Calculated properties

Task: estimate the DFT (PBEsol) result for NiCu2 (Immm, No. 71).
Answer: lattice constant a 2.492 Å, lattice constant b 3.540 Å, lattice constant c 7.497 Å, density 9.327 g/cm³ and mean distance to the nearest neighbour 2.485 Å

Q: What does DFT (PBEsol) give for NbVO4 (Cmmm, No. 65) (remark: not the ground state)?
A: The lattice constant a is 6.551 Å, the lattice constant b is 6.636 Å, the lattice constant c is 2.965 Å, the density is 5.356 g/cm³, the mean distance to the nearest neighbour is 1.967 Å and the shortest distance from O to its first shell of neighbours is 1.959 Å.

Q: What does PBE+D3(BJ) give for Ruddlesden–Popper Sr3Co2O5Cl2 (-0.75% strain applied along the [110] axis)?
A: The lattice constant a is 3.824 Å, the lattice constant c is 24.21 Å, the density is 4.986 g/cm³, the mean distance to the nearest neighbour is 2.241 Å, the shortest distance from Co to its first shell of neighbours is 1.842 Å and the longest distance from Co to its first shell of neighbours is 1.929 Å.
In experiments on unstrained Sr3Co2O5Cl2 (I4/mmm), a = 3.891, c = 23.875 Å (diffraction).

Q: What does DFT (PBE) give for TiWCu2S4 (P3m1, No. 156) (pressure: 1 GPa)?
A: The lattice constant a is 3.315 Å, the lattice constant c is 13.38 Å, the density is 6.349 g/cm³, the mean distance to the nearest neighbour is 2.303 Å and the mean distance from the Cu site to its first shell of neighbours is 2.282 Å.

Q: What does DFT (PBEsol) give for SrPbAsI (Pmm2, No. 25) (pressure: 1 GPa)?
A: The lattice constant a is 4.249 Å, the lattice constant b is 5.013 Å, the lattice constant c is 7.990 Å, the density is 4.846 g/cm³, the mean distance to the nearest neighbour is 2.902 Å and the shortest distance from I to its first shell of neighbours is 3.149 Å.

Task: estimate the DFT (PBE) result for RuIr (P-6m2, No. 187) (-3.6% equibiaxial strain in (0001)).
Answer: lattice constant a 2.637 Å, lattice constant c 4.461 Å, density 18.12 g/cm³, mean distance to the nearest neighbour 2.637 Å, shortest distance from Ru to its first shell of neighbours 2.637 Å and longest distance from Ru to its first shell of neighbours 2.701 Å

Task: estimate the DFT (PBEsol) result for Ca2SnZrO6 (Fm-3m, No. 225) (pressure: 5 GPa).
Answer: lattice constant a 8.038 Å, density 4.938 g/cm³, mean distance to the nearest neighbour 2.169 Å, shortest distance from Zr to its first shell of neighbours 2.021 Å, longest distance from Zr to its first shell of neighbours 2.021 Å and change in volume -2.795 %

Q: What does DFT (PBEsol) give for sodium metathioborate (P21/c, No. 14)?
A: The lattice constant a is 7.231 Å, the lattice constant b is 5.458 Å, the lattice constant c is 10.79 Å, the density is 1.633 g/cm³, the mean distance to the nearest neighbour is 2.045 Å and the β of the conventional cell is 110.7 °.

Q: What does DFT (PBE) give for hcp cobalt (P63/mmc, No. 194) (-4.5% equibiaxial strain in (0001))?
A: The lattice constant a is 2.376 Å, the lattice constant c is 4.138 Å, the density is 9.674 g/cm³, the mean distance to the nearest neighbour is 2.376 Å, the shortest distance from Co to its first shell of neighbours is 2.376 Å and the longest distance from Co to its first shell of neighbours is 2.482 Å.
As measured, unstrained Co (hcp, P63/mmc) has a = 2.51, c = 4.07 Å. As measured, unstrained Co (ε, hexagonal, P63/mmc) has a density of 8.85 g/cm³.

Task: estimate the PBE+U result for Na5CrF8 (R-3m, No. 166).
Answer: lattice constant a 6.566 Å and lattice constant c 16.69 Å

Q: What does DFT (PBEsol) give for Mn2Co2N (P4/mmm, No. 123) (-1% equibiaxial strain in (110))?
A: The lattice constant a is 3.710 Å, the lattice constant c is 3.621 Å, the density is 8.053 g/cm³, the mean distance to the nearest neighbour is 1.985 Å, the shortest distance from Co to its first shell of neighbours is 1.811 Å and the longest distance from Co to its first shell of neighbours is 2.647 Å.

Task: estimate the rVV10 result for RuPBr (P-6m2, No. 187) (pressure: 1 GPa).
Answer: lattice constant a 3.448 Å, lattice constant c 12.08 Å, density 5.659 g/cm³, mean distance to the nearest neighbour 2.567 Å, shortest distance from Br to its first shell of neighbours 2.729 Å and longest distance from Br to its first shell of neighbours 2.729 Å

Q: What does rev-vdW-DF2 give for a nanosheet of PbSnSe2Te?
A: The lattice constant a is 4.084 Å, the mean distance to the nearest neighbour is 2.843 Å and the height between the outermost atoms is 7.603 Å.

Q: What does DFT (PBEsol) give for Mg2ZnO3 (I4/mmm, No. 139) (+0.8% equibiaxial strain in (001))?
A: The lattice constant a is 3.020 Å, the lattice constant c is 12.60 Å, the density is 4.682 g/cm³, the mean distance to the nearest neighbour is 2.094 Å, the shortest distance from Mg to its first shell of neighbours is 2.083 Å and the longest distance from Mg to its first shell of neighbours is 2.136 Å.

Q: What does DFT (PBE) give for TaVCSi (R3m, No. 160)?
A: The lattice constant a is 3.037 Å, the lattice constant c is 19.49 Å, the density is 8.704 g/cm³, the mean distance to the nearest neighbour is 2.227 Å, the shortest distance from Si to its first shell of neighbours is 2.680 Å and the longest distance from Si to its first shell of neighbours is 3.037 Å.

Task: estimate the DFT (PBEsol) result for ordered Ga2P0.5Sb0.5Bi (I-42m, No. 121) (+3% strain applied along the [001] axis).
Answer: lattice constant a 5.975 Å, lattice constant c 12.48 Å, density 6.333 g/cm³, mean distance to the nearest neighbour 2.519 Å, shortest distance from P to its first shell of neighbours 2.407 Å and longest distance from P to its first shell of neighbours 2.407 Å